Computed values

Crystal & Space group & Theory & Remark & Result & lab value \\
\hline
KVO3 & Pbcm & G0W0 with the Bethe-Salpeter equation (from r2SCAN) & - & computed optical bandgap at the G0W0/BSE level 3.50 eV; lowest direct excitonic transition energy from G₀W₀ and the Bethe–Salpeter equation 3.50 eV; computed exciton binding energy E$_b$ accounted for in the optical band gap 1.99 eV & band gap = 3.1 eV (powder, 295 K, diffuse reflectance) \\
cubic perovskite CsMgF$_3$ & - & G0W0 with the Bethe-Salpeter equation (from r2SCAN) & - & computed optical bandgap at the G0W0/BSE level 10.41 eV; lowest direct excitonic transition energy from G₀W₀ and the Bethe–Salpeter equation 10.41 eV; computed exciton binding energy E$_b$ accounted for in the optical band gap 1.03 eV & - \\
InAlN2 & Pna21 & G0W0 with the Wannier-Mott model (from r2SCAN) & with the binding by the Wannier-Mott model & computed optical bandgap at the G0W0/BSE level 3.04 eV; lowest direct excitonic transition energy from G₀W₀ and the Bethe–Salpeter equation 3.04 eV & Al0.5In0.5N (alloy, wurtzite, P63mc): optical gap = 2.56 eV (film, sputtered on sapphire, degenerate n-type 10^20-10^21 cm-3, Burstein-Moss shifted) \\
RbBe2(BO3)F2 & R32 & G0W0 with the Bethe-Salpeter equation (from r2SCAN) & - & computed optical bandgap at the G0W0/BSE level 8.60 eV; lowest direct excitonic transition energy from G₀W₀ and the Bethe–Salpeter equation 8.62 eV; computed exciton binding energy E$_b$ accounted for in the optical band gap 1.29 eV & optical gap = 8.18 eV (UV absorption edge) \\